Computed values

| Formula | Space group | Case | Functional | Remark | Result | experiment |
|---|---|---|---|---|---|---|
| Ag2In2Bi | P3m1 | - | PET-OMat-S (machine-learned potential) | - | E_f 0.05 eV/atom | - |
| La4Y2O9 | C2/m | -2.25% biaxial strain parallel to (100), zero out-of-plane strain | RPBE | doubtful | average electron effective mass 1.57 m0 | - |
| WSSe | - | nanosheet, uniaxial Δa/a_0 = +0.75%, with a the shortest lattice vector | Stillinger-Weber (force field) | - | energy difference ΔE with respect to the unstrained lattice 0.640 meV per atom; uniaxial stress as force per unit width (positive for tension) 0.908 N/m | - |
| sodium ferrite | C2/m | +0.8% (100) biaxial strain | r2SCAN | - | largest atomic spin magnetic moment 4.083 Bohr magnetons | unstrained NaFeO2 (β, Pna21): ordered moment = 4.2 μB (for Fe, 290 K) |
| Pb6Cd2S3Se5 | Pm | - | PBEsol | doubtful | average electron effective mass 0.14 m0 | - |
| ordered LaAuGe0.5Sn0.5 | P3m1 | - | PET-MAD-S 1.6 (machine-learned potential) | - | lowest zone-center optical phonon frequency (negative if imaginary) 31.25 cm^-1 | - |
| palladium | - | -3% (110) biaxial strain | PBEsol | - | cell volume per atom 14.2 Å³/atom | unstrained Pd (Fm-3m): volume = 14.75 Å³/atom (diffraction) |
| Sr2Cu2VF12 | P-1 | - | r2SCAN | - | magnetic moment 0.06 μ_B/atom | - |
| CaMgTe2 | P3m1 | +1.2% (0001) biaxial strain | PBE0@PBE | - | computed min. direct gap 3.669 eV | - |
| ordered Sn0.25Ge0.375Si0.375 | Cm | uniaxial strain ε = -0.8% along [001] | PBE0 | - | computed bandgap 0.00 eV | - |
| Sc4In3YN8 | Pm | -1.6% biaxial strain in the (001) plane | PET-MAD-S 1.6 (machine-learned potential) | - | energy difference ΔE with respect to the unstrained lattice 8.625 meV per atom; average in-plane stress (tensile positive) -7.278 GPa | - |
| Pt3Pd5Si8 | Pm | +1.2% shear strain between [001] and [010] | SevenNet-l3i5 (machine-learned potential) | - | energy difference ΔE with respect to the unstrained lattice 0.238 meV per atom; shear stress τ 0.414 GPa | - |
| VHf2S6 | - | nanosheet | revPBE | - | electronic density of states near the Fermi level (within about 0.2 eV) 0.492 states/eV per atom; degree of spin polarisation around E_F 97.91 %; largest atomic spin magnetic moment 1.047 Bohr magnetons | - |
| B1 zinc monoxide | - | - | AM05 | - | computed min. direct gap 2.389 eV | ZnO (wurtzite, P63mc): band gap = 3.2 eV |
| MoGeSi | I4mm | uniaxial strain ε = +1.5% along [110] | LDA | - | computed bandgap 0.00 eV | - |
| B2 NiAl | Pm-3m | -0.8% biaxial strain in the (110) plane | PBEsol | without LO-TO splitting | highest optical phonon frequency at Γ 319 cm^-1 | - |